Computed values

crystal; space group; system; method; remark; result; experiment
CaFeP2O7; P-1; Si substituting for P (site 1 of 2), 1 in 8; DFT (PBEsol); -; "net spin magnetic moment per cell 17 μB; largest on-site spin moment 3.510 μB"; -
VMoPt4; C2/m; (100) surface, 4.2 Å film; DFT (PBE); -; electron work function 5.53 eV; -
trigonal Cr₃Ag₂Se₄S₂Te; P3; -; rev-vdW-DF2; -; net spin moment 0.17 μB/atom; -
monoclinic Ti₅W₂HfC₈; C2/m; neutral tungsten vacancy (V_W), 32-atom cell; DFT (PBE); -; density of states within about 0.4 eV of the Fermi energy 0.259 states/eV per atom; -
cubic PtLi₂Sb; F4̄3m; lead-on-antimony substitution (Pb_Sb), 1 in 8; DFT (PBE); -; substitution energy E_sub 0.85 eV; -
3C-AlN; -; -; DFT (PBEsol); -; mean atomic volume 10.5 Å³ per atom; AlN (P63mc): volume 10.43 Å³/atom (diffraction)
trigonal PtSSe; P3m1; bismuth-on-platinum substitution (Bi_Pt) (next to 6 Se), 1 in 8; SevenNet-l3i5+D3(BJ) (machine-learned potential); -; substitution energy E_sub 0.65 eV; -
Ga₂NiS₄; -; atomically thin sheet; DFT (PBE); -; electron affinity (EA) 4.30 eV; -
hexagonal CuCaP; P6₃/mmc; lead-on-copper substitution (Pb_Cu), 1 in 8; DFT (PBEsol); -; substitution energy E_sub 2.62 eV; -
monoclinic Al₂In₃P₂As₃; Cm; neutral aluminum on the phosphorus site (Al_P) (site 2 of 2), 30-atom cell, from the pure elements; DFT (r2SCAN); doubtful; E_form 3.38 eV; -
(100)-oriented tetragonal MgLiAs surface; P4/nmm; 5.9 Å film; rev-vdW-DF2; -; theoretical energy gap 0.00 eV; -
cubic Fe₂CoO₄; Fd3̄m; -; DFT (PBE); -; "a-axis length 8.137 angstrom; density ρ 5.785 g cm⁻³"; a = 8.38 Å (spinel, 298 K), density 5.29 g/cm³ (spinel, X-ray density)
GeSiO4; Cmmm; (010) surface, 12.3 Å film; PBE+D3(BJ); doubtful: it includes the strain energy of another functional's geometry; surface energy γ 1.31 J m⁻²; -
trigonal Bi₃Te₂Se; P3m1; -; PBE+D3(BJ); -; "a-axis length 4.360 angstrom; c 23.27 angstrom"; -
(100)-oriented monoclinic ZnMg₅O₆ surface; C2/m; 9.0 Å film; PET-OMat-S+D3(BJ) (machine-learned potential); -; surface energy γ 2.62 J m⁻²; -
(112̄0)-oriented hexagonal WTaN₂ surface; P6̄m2; 5.8 Å film; DFT (PBEsol); -; density of states within about 0.2 eV of the Fermi energy 0.580 states/eV per atom; -